Computed values

* rhombohedral Ni2HfSrSb2 [#160], +1% axial strain in the [1-100] direction: SevenNet-0 (machine-learned potential) energy relative to the unstrained cell 0.586 meV/atom, uniaxial stress, positive in tension 0.795 GPa
* SnSiO$_{4}$ [R$\bar{3}$m], at 2 GPa: PBEsol volume 22.0 Å³/atom
* InAl$_{2}$N$_{3}$ [P3m1], -1.5% biaxial strain in the (0001) plane: LDA volume 11.5 Å³/atom
* orthorhombic perovskite BaTiO$_{3}$: PBEsol lattice constant a 3.954 Å, lattice constant b 5.655 Å, lattice constant c 5.673 Å, density 6.106 g/cm³, mean distance to the nearest neighbour 2.072 Å, shortest distance from Ti to another atom 1.874 Å; vs lab value: a = 3.99, b = 5.669, c = 5.682 Å (diffraction, on the paper's own axes); BaTiO3 (perovskite, P4mm): density = 6.02 g/cm³
* SnPbSeTe [Pmn2$_{1}$]: TASK hole mass (harmonic mean over directions) 0.230 m_e
* BaPbZr2O6 [Amm2]: PBEsol energy of formation -2.97 eV/atom
* Mg$_{5}$SSe$_{4}$ [R3m]: PBEsol energy of formation -1.25 eV/atom
* CaLiNiP$_{2}$ [I$\bar{4}$m2]: MACE-MPA-0 (machine-learned potential) bulk modulus 81 GPa
* WCrO$_{4}$ [P$\bar{4}$2$_{1}$m], +3% biaxial strain in the (110) plane, other dimensions held: PBEsol density of states within about 0.4 eV of the Fermi level 0.207 states/eV per atom, largest spin moment on one atom 1.627 μB, energy relative to the unstrained cell 31.54 meV/atom, mean in-plane stress, positive in tension 15.82 GPa
* Li$_{2}$CO$_{3}$ [P6$_{3}$/mcm]: MACE-MPA-0 (machine-learned potential) energy of formation -1.99 eV/atom; vs lab value: Li2CO3 (C2/c): formation enthalpy = -1200 kJ/mol (thermochemical compilation)
* NbAs [I41md]: PET-MAD-S 1.6 (machine-learned potential) volume 17.6 Å³/atom; vs lab value: volume = 17.39 Å³/atom (diffraction)
* GeSi7C8 [P3m1]: HSE06@PBE calculated band gap 2.91 eV
* Ga$_{2}$AlAs$_{2}$Sb [I$\bar{4}$m2]: PET-MAD-S 1.6 (machine-learned potential) energy of formation -0.41 eV/atom
* phenacite-type Ge$_{3}$N$_{4}$, started as P63: HSE06@PBE calculated smallest direct gap 3.599 eV
* HfZrV$_{2}$W$_{2}$ [Pmma]: r2SCAN density of states within about 0.4 eV of the Fermi level 0.960 states/eV per atom
* NiAl [P4/mmm], on the lattice of TiAl: EAM (force field) elastic constant C44 6.10 GPa, Poisson's ratio (Hill average) 0.409; vs lab value: unstrained NiAl (Pm-3m): Poisson's ratio = 0.313 (polycrystal, 295 K)
* Heusler Ni$_{2}$MnSn [Fm$\bar{3}$m]: PBE net moment 1.01 μB/atom; vs lab value: saturation moment per atom = 1.012 μB (saturation magnetisation)
* half-Heusler NiMnSb [F-43m]: PET-OMat-S (machine-learned potential) energy of formation -0.21 eV/atom
* Ni$_{3}$Si [Pm$\bar{3}$m]: PW91 bulk modulus 210 GPa
* V$_{3}$GeN [Cmcm]: PBEsol volume 11.5 Å³/atom
* TaMoPt$_{2}$ [Pmm2]: EAM (force field) volume 16.3 Å³/atom
* Mn$_{2}$CoNiSb$_{2}$ [R3m], +0.8% biaxial strain in the (11-20) plane: MACE-MPA-0 (machine-learned potential) volume 17.2 Å³/atom
* Ta2GeSi3 [Amm2]: SevenNet-0 (machine-learned potential) lowest optical phonon at the zone centre (negative if imaginary) 79.09 cm⁻¹
* FeI$_{2}$, 2D form: WC density of states within about 0.2 eV of the Fermi level 1.095 states/eV per atom, spin polarisation near the Fermi level -99.74 %, largest spin moment on one atom 3.462 μB